crystal	symmetry	case	method	remark	highest phonon wavenumber at q = 0 (without LO–TO splitting) [cm^-1]	measured
Pb4Cd2Se5Te	P-3m1	-	GGA-PBEsol	without LO-TO splitting	152	-
chalcopyrite zinc tin diphosphide	-	+1.6% uniaxial strain along [001]	r²SCAN	without LO-TO splitting	353	-
monoclinic zinc tungsten oxide	No. 13	-1% uniaxial strain along [010]	r²SCAN	without LO-TO splitting	903	unstrained ZnWO4 (P2/c): highest zone-centre phonon = 906 cm⁻¹ (Raman spectroscopy)
orthorhombic Si₃C	No. 44	-4.5% biaxial strain in the (001) plane	Tersoff (force field)	without LO-TO splitting	1468	-
cubic Sr₃InO	No. 221	-	GGA-PBEsol	without LO-TO splitting	220	-
B2 ScZn	-	-	GGA-PBEsol	without LO-TO splitting	203	-
rhombohedral Sc₄Zn₃Si	No. 166	-	GGA-PBEsol	without LO-TO splitting	307	-
trigonal Si₅C	No. 156	at 6 GPa	MEAM (force field)	without LO-TO splitting	861	-
tetragonal PtCuGa₂	No. 119	-	r²SCAN	without LO-TO splitting	203	-
Ga2CS	P-4m2	-	r²SCAN	doubtful: two programs disagree under PBEsol; without LO-TO splitting	647	-
NaAlSe2O8	C2/m	-	r²SCAN	without LO-TO splitting	997	-
tetragonal Sc₂AlN₃	No. 139	+1.5% uniaxial strain along [001]	HSE	without LO-TO splitting	726	-
beta-beryllium monoxide	-	-	SOGGA	without LO-TO splitting	965	BeO (bromellite, P63mc): highest zone-centre phonon = 1097 cm⁻¹ (Raman)
monoclinic bismuth selenide bromide	No. 11	+2.25% shear strain between [010] and [100]	rVV10	without LO-TO splitting	171	BiSeBr (Pnma): highest zone-centre phonon = 180 cm⁻¹ (film, Raman)
cubic nickel monoaluminide	No. 198	-	HSEsol	without LO-TO splitting	400	-
orthorhombic carborundum	No. 58	at 9 GPa	r²SCAN	without LO-TO splitting	963	SiC (3-layer polytype, F-43m) at ambient pressure: highest zone-centre phonon = 795 cm⁻¹ (Raman)
AuBiTe2	R-3m	on the lattice of InBiTe2	GGA-PBEsol	without LO-TO splitting	88	-
tetragonal Pd₃Au	No. 139	-	HSE	without LO-TO splitting	195	-
orthorhombic BAl₃P₃Sb	No. 38	-	r²SCAN	without LO-TO splitting	587	-
LaLu5WO12	P1	-	GGA-PBEsol	without LO-TO splitting	782	-
tetragonal Ta₃Pb	No. 123	-	r²SCAN	without LO-TO splitting	186	-
hexagonal Sc₂PBi	No. 194	at 1 GPa	HISS	without LO-TO splitting	307	-
rhombohedral Ba₃Sb₂S₄Te₂	No. 166	-	rVV10	without LO-TO splitting	247	-
cubic germanium diphosphide	No. 205	-	HSE	without LO-TO splitting	496	-
ScCu2GaO4	P-3m1	at 8 GPa	GGA-PBEsol	without LO-TO splitting	787	-
monoclinic KInAg₂F₄	No. 6	-	r²SCAN	without LO-TO splitting	362	-
hexagonal MoNi₅	No. 189	-	r²SCAN	without LO-TO splitting	295	-
tetragonal CaZn₂In	No. 123	-	r²SCAN	without LO-TO splitting	214	-
TiRh3	Pm-3m	-	HSE03	without LO-TO splitting	232	-
trigonal bismuth oxysulphide	No. 164	-2% biaxial strain in the (0001) plane	HSE	without LO-TO splitting	390	-
orthorhombic AgInSb	No. 46	-	GGA-PBEsol	without LO-TO splitting	161	-
rhombohedral Al₂PbBr₆	No. 146	-	HSE06+D3	without LO-TO splitting	481	-